According to GFN1-xTB (tight binding), ordered Ge$_{0.75}$Si$_{0.25}$ [#186] (remark: without LO-TO splitting) has a top zone-centre optical mode of 323 cm^-1.
According to PET-OMat-S+D3(BJ) (machine-learned potential), ordered YIn$_{0.5}$Ga$_{0.5}$O$_3$ [#187] (+2% uniaxial deformation along [1$\bar{1}$00], cell otherwise fixed) has an energy difference ΔE with respect to the unstrained lattice of 3.893 meV per atom and a longitudinal stress in uniaxial tension (+) or compression (−) of 4.508 GPa.
At the PBE+D3(BJ) level, Al1 Ga2 N3 [#156] (under biaxial strain of +1.5% in the (0001) plane, other dimensions fixed) shows a theoretical band gap of 2.05 eV. In the lab, Al1 Ga2 N3 (alloy, P63mc) shows a band gap of 4.09 eV (film, photoluminescence peak).
According to PET-OMat-S+D3(BJ) (machine-learned potential), ordered Ga$_{0.5}$Al$_{1.5}$O$_3$ [#146] (applied [1$\bar{1}$00]–[11$\bar{2}$0] shear of +4.5%) has an energy difference ΔE with respect to the unstrained lattice of 8.201 meV per atom and a shear component of the stress tensor of 6.498 GPa.